First-principles data

With MACE-MPA-0 (machine-learned potential), we obtain for Pt₅PdGeSi₅ (Pmm2) an E_form of -0.5 eV atom⁻¹. Calculations on CrTi2HfN4 (Pmmm) (-2% biaxial strain in the (001) plane) with rVV10 yield a magnetic moment of 0.2 μ_B/atom. With r²SCAN, we obtain for ordered In₀.₅Ga₀.₅P (P3m1) (remark: doubtful: it includes the strain energy of another functional's geometry) an E_form of -0.4 eV atom⁻¹. Calculations on 2H-WTe₂ (+1.5% [11̄00] uniaxial strain) with rVV10 (remark: without LO-TO splitting) yield a maximum zone-center phonon frequency (no LO-TO splitting) of 229 cm-1. With r²SCAN, we obtain for ordered HgS₀.₅Te₀.₅ (R3̄m) (under an applied pressure of 3 GPa) a calculated band gap of 0.0 eV. Calculations on a freestanding sheet of MoSe₂ with HSE yield a calculated band gap of 2.1 eV. With MACE-MPA-0+D3(BJ) (machine-learned potential), we obtain for KGdSeTe (R3m) an E_form of -1.6 eV atom⁻¹. With EAM (force field), we obtain for Co₉WTa₂ (R3m) (+1.5% [112̄0] uniaxial strain) an E(ε) − E(0) of 0.597 meV atom⁻¹ and a uniaxial stress (tension positive) of 0.930 GPa. Calculations on ordered Sn₀.₁₂₅Si₀.₃₇₅Ge₀.₅ (P4̄m2) (-0.8% [001] uniaxial strain) with GGA-PBE (remark: doubtful: the gap is so narrow that the bands may be inverted) yield a CBM effective mass of 0.29 mₑ. Calculations on ordered In₀.₅Al₀.₅BP₂ (Amm2) with r²SCAN yield a direction-averaged hole mass m_h (harmonic mean) of 0.293 mₑ. Calculations on AlCo₂IrTi₂ (Amm2) (-0.75% isotropic strain within the (100) plane) with PET-OMat-S (machine-learned potential) yield a cell volume per atom of 13 Å³ per atom. Calculations on rutile GeO₂ (P4₂/mnm) with r²SCAN yield a C33 of 578.0 GPa, a C44 of 159.1 GPa, a ν_H of 0.252, an isotropic aggregate V_P of 8.596 km/s, a transverse sound velocity v_t of the polycrystalline aggregate of 4.952 km/s and a Debye characteristic temperature from elastic data of 777.1 K. In the lab, it shows a C33 of 599.4 GPa (rutile structure, 298 K), a C44 of 161.5 GPa (single crystal, ultrasonics), a Poisson's ratio of 0.26 (tetragonal, isotropic average), a longitudinal speed of sound of 8.56 km/s (rutile, 298 K), a transverse speed of sound of 4.85 km/s (rutile, polycrystal) and a Debye temperature of 773.3 K (rutile, 293 K, from elastic constants, Hill average of single-crystal elastic constants, ultrasonic pulse). Calculations on ordered Ga₀.₅Al₀.₅Bi (P4̄m2) (under +4.5% shear between [100] and [001]) with r²SCAN yield a calculated band gap of 0.0 eV. Calculations on cubic antiperovskite Ca₃SbN (-1% [110] uniaxial strain) with PET-OMat-S (machine-learned potential) yield an E(ε) − E(0) of 0.855 meV atom⁻¹ and a uniaxial stress (tension positive) of -1.199 GPa. With GGA-PBEsol, we obtain for MgCd₅Se₆ (P3̄m1) a cell volume per atom of 22 Å³ per atom. Calculations on ordered ZnSn₀.₅Si₀.₅O₃ (R3) with rigid-ion Morse (force field) yield a Hill-averaged shear modulus G_H of 67.81 GPa, a Hill Young's modulus E_H of 178.1 GPa, a C11 of 325.8 GPa, a C12 of 140.6 GPa, a C13 of 67.92 GPa and a C33 of 256.0 GPa. Calculations on kalininite (Cr₂ZnS₄) with GGA-PBEsol yield a cell volume per atom of 17 Å³ per atom. When Cr2ZnS4 (Fd-3m) is measured, the volume is 17.72 Å³/atom (diffraction). With GGA-PBE, we obtain for ordered CdS₀.₇₅Se₀.₂₅ (Pmm2) (+1.6% biaxial (001) strain at constant perpendicular cell length) (remark: without LO-TO splitting) a maximum zone-center phonon frequency (no LO-TO splitting) of 260 cm-1. Calculations on VPtGeSi (Pm) (-3% isotropic strain within the (001) plane) with PET-OMat-S (machine-learned potential) yield an E(ε) − E(0) of 18.37 meV atom⁻¹ and an avg. in-plane stress (+ = tension) of -6.606 GPa. With r²SCAN, we obtain for a freestanding sheet of WS₂ (strained +1.5% along both in-plane axes) a minimum optical phonon frequency ω_min at the Γ point (imaginary modes negative) of 288.6 cm-1. With SevenNet-l3i5+D3(BJ) (machine-learned potential), we obtain for Zr₂Sr₂OSe₅ (Amm2) (under an applied pressure of 3 GPa) a cell volume per atom of 24 Å³ per atom. With GGA-PBE, we obtain for AlRhCu (Pmmm) a transverse sound velocity v_t of the polycrystalline aggregate of 2.686 km/s and a Debye characteristic temperature from elastic data of 353.1 K. With MACE-MPA-0 (machine-learned potential), we obtain for V₃MoO₈ (C2/m) a cell volume per atom of 11 Å³ per atom. With SevenNet-l3i5 (machine-learned potential), we obtain for InAlO₃ (R3c) a C44 of 83.13 GPa.